InGaAsSb (space group Pmn21) was studied in r2SCAN (remark: doubtful: it includes the strain energy of another functional's geometry), where its formation energy equals -0.29 eV per atom.

A sheet of AlBr3 (space group C2/m) (2 layers) was studied in r2SCAN+rVV10, where its cleavage energy equals 0.21 J/m².

Al6PAs5 (space group Pm) was studied in SCAN, where its calculated widest gap near the Fermi level equals 1.654 eV and its calculated gap between filled and empty levels equals 1.654 eV.

Within r2SCAN, the (010) surface plane of Na3PN2O6 (space group Imm2) (15.7-Å-thick slab) is found to have a mean distance to the nearest neighbour of 1.603 Å, a distance between the film's outermost nuclei of 13.98 Å and a shortest distance between two atoms of 1.266 Å.

The (110) surface of Ru2GaAl (space group P4/mmm) (4.2 Å film) was studied in PBE, where its work function equals 4.43 eV.

NiCu3 (space group R-3m) was studied in LDA, where its formation energy equals 0.00 eV per atom.

Ce2RuFeSi2 (space group P-4m2) was studied in PBEsol, where its volume equals 18.3 Å³ per atom.

Within PBEsol, neutral Co on the P site in lithium cobalt phosphate (space group I-4) (cell size N_atoms = 35) (remark: doubtful) is found to have a mean outward shift of the defect site's first shell of neighbours of 0.199 Å and a largest shift of a host atom of 0.202 Å.

The (010) surface plane of Ti2CoCu (space group P21/m) (4.5-Å-thick slab) was studied in r2SCAN, where its density of states within about 0.2 eV of the Fermi level equals 1.127 states/eV per atom.

The (111) surface plane of lithium oxide (space group Fm-3m) (13.4-Å-thick slab) was studied in PBE, where its ionization potential equals 3.94 eV.

Within PBE, Zn2SnGeO6 (space group Ima2) (remark: doubtful: the cell and its end members may not have kept one structure) is found to have an energy of mixing from ZnGeO3 and ZnSnO3 in the Ibam structure of -3.363 meV/atom.

Within SevenNet-l3i5 (machine-learned potential), zinc-blende GaSb (space group F-43m) is found to have a shear modulus (Hill average) of 16.98 GPa, a Young's modulus (Hill average) of 41.39 GPa, an elastic constant C11 of 41.30 GPa, an elastic constant C12 of 16.15 GPa, an elastic constant C44 of 20.76 GPa and a Poisson's ratio (Hill average) of 0.219. In the lab, GaSb (F-43m) shows a shear modulus of 35.4 GPa (zincblende, isotropic polycrystal average), a Young's modulus of 88 GPa (zincblende, isotropic polycrystal average), a C11 of 88.4 GPa (cubic, single crystal), a C12 of 40.23 GPa (single crystal, 300 K), a C44 of 43.16 GPa (298 K, ultrasonic wave velocities) and a Poisson's ratio of 0.3 (sphalerite).

ThAsTe (space group P4/nmm) was studied in r2SCAN, where its calculated band gap equals 0.00 eV.

A neutral Mo vacancy in a sheet of MoTe4Br (cell size N_atoms = 36) was studied in PBEsol, where its electron affinity equals 4.19 eV.

Substitutional Cd on the In site (site 1 of 2) in InAl2N3 (space group P3m1) (site fraction 1/8) was studied in PBEsol, where its calculated widest gap near the Fermi level equals 0.925 eV and its calculated gap between filled and empty levels equals 0.000 eV.

vanadium diboride (space group Cmmm) was studied in r2SCAN, where its density of states within about 0.4 eV of the Fermi level equals 0.358 states/eV per atom.